DFT results

InBN2 in P3m1
functional: MACE-MPA-0 (machine-learned potential)
lowest optical phonon at the zone centre (negative if imaginary): -235.0 cm⁻¹

InGaS3 in R3c, applied [11-20]–[1-100] shear of +4.5%
functional: GGA-PBE
mean distance to the nearest neighbour: 2.420 Å
shortest distance from Ga to its first shell of neighbours: 2.364 Å
longest distance from Ga to its first shell of neighbours: 2.766 Å

PdHg in P4/mmm, on the lattice of PdZn
functional: GGA-PBEsol
resistivity times mean free path, ρλ (in the basal plane): 10.09 10⁻¹⁶ Ω m²
resistivity times mean free path, ρλ (along c): 7.777 10⁻¹⁶ Ω m²

Sc3LaO6 in R3
functional: GGA-PBE
remark: doubtful
hole mass (harmonic mean over directions): 2.232 m_e

GeSi2N4 in R3m, uniaxial [1-100] strain of -2.4%
functional: GGA-PBE
calculated band gap: 2.52 eV

SnSi3CGe3 in Cm, uniaxial [100] strain of -1%
functional: GGA-PBEsol
volume: 19.2 Å³ per atom

Bi2S3 in R-3m
functional: MACE-MPA-0+D3(BJ) (machine-learned potential)
shear modulus (Hill average): 17.34 GPa
Young's modulus (Hill average): 43.55 GPa
elastic constant C11: 77.08 GPa
elastic constant C12: 26.63 GPa
elastic constant C13: 18.02 GPa
elastic constant C33: 27.32 GPa
measured: Bi2S3 (Pnma): Young's modulus = 41.5 GPa

PbAl2SnO6 in R3
functional: PBE0@PBE
calculated smallest direct gap: 4.280 eV

HfWMo2N4 in P2/m, at 2 gigapascals
functional: revPBE
volume: 10.6 Å³ per atom

HfSiO4 in R-3m, +1.5% biaxial strain in the (0001) plane
functional: PET-MAD-S 1.6 (machine-learned potential)
volume: 23.2 Å³ per atom
measured: unstrained HfSiO4 (I41/amd): volume = 10.73 Å³/atom (diffraction)

ordered AlSb0.5As0.5 in P3m1
functional: r2SCAN+rVV10
electron effective mass: 0.14 electron masses

TaOTe in Cmmm
functional: GGA-PBE
bulk modulus: 132 GPa

Ta2Cr2TiC5 in I4/mmm, keeping the Ta2W2TiC5 lattice
functional: LAK
density of states within about 0.2 eV of the Fermi level: 0.339 states/eV per atom
spin polarisation near the Fermi level: 57.27 %
largest spin moment on one atom: 2.572 μB

WNb3S8 in P-6m2, +2% biaxial strain in the (0001) plane, other dimensions held
functional: GFN1-xTB (tight binding)
density of states within about 0.4 eV of the Fermi level: 0.731 states/eV per atom
energy relative to the unstrained cell: 7.167 meV/atom
mean in-plane stress, positive in tension: 3.096 GPa

GeSiO4 in P-421m, +2.4% biaxial strain in the (100) plane
functional: PET-OMat-S (machine-learned potential)
energy relative to the unstrained cell: 14.67 meV/atom
mean in-plane stress, positive in tension: 10.88 GPa

Sr2YNbO6 in P4/mmm
functional: SevenNet-l3i5 (machine-learned potential)
lowest optical phonon at the zone centre (negative if imaginary): -289.4 cm⁻¹

LuPtBi in P4/nmm
functional: GGA-PBEsol
volume: 25.2 Å³ per atom

Ca2CoWS6 in Fm-3m, at 8 GPa
functional: GGA-PBE
remark: doubtful
density of states within about 0.2 eV of the Fermi level: 0.391 states/eV per atom
spin polarisation near the Fermi level: 26.85 %

Mg4TiSiO8 in F-43m
functional: MACE-MPA-0+D3(BJ) (machine-learned potential)
formation energy: -3.04 eV per atom

Li4TiCO6 in C2, (001) plane strained biaxially by -2%
functional: r²SCAN
calculated band gap: 4.82 eV

Pt3PdGe2Si2 in Pm, +0.8% uniaxial strain along [001]
functional: r²SCAN
volume: 15.8 Å³ per atom

GeSiC2 in P-4m2
functional: HSE
calculated smallest direct gap: 2.653 eV

cubic double perovskite Ba2YTaO6
functional: GGA-PBEsol
calculated band gap: 3.41 eV
measured: band gap = 4.6 eV (powder, diffuse reflectance)

PtP2 in C2/c
functional: MACE-MPA-0 (machine-learned potential)
lowest optical phonon at the zone centre (negative if imaginary): 101.8 cm⁻¹

NaTaS3 in R3c
functional: GGA-PBEsol
remark: doubtful
static dielectric constant: 71.3

HfTiN2 in P4/mmm, +1.5% biaxial strain in the (001) plane
functional: GGA-PBEsol
calculated band gap: 0.00 eV

Sc3YN in Pm-3m
functional: GGA-PBEsol
volume: 19.2 Å³ per atom

gamma-Li3PO4, (001) plane strained biaxially by -3%
functional: PBEsol+D3
calculated band gap: 6.02 eV
measured: unstrained Li3PO4 (Pnma): optical gap = 8.16 eV (single crystal, 293 K, optical absorption edge at K = 100 cm-1)

Hf2SnSiO8 in Cmm2
functional: GGA-PBE
calculated band gap: 2.73 eV

TaNi3 in Pmmn, uniaxial [010] strain of -2.4%
functional: EAM (force field)
volume: 11.8 Å³ per atom
measured: unstrained TaNi3 (Pmmn): volume = 12.22 Å³/atom (diffraction)

RbLiTa2O6 in Pmm2, +1% uniaxial strain along [100]
functional: PET-OMAD-S (machine-learned potential)
volume: 12.8 Å³ per atom

Cd2PI in R3m, (0001) plane strained biaxially by +1.5%
functional: GGA-PBEsol
strain normal to the (0001) plane: -0.951 %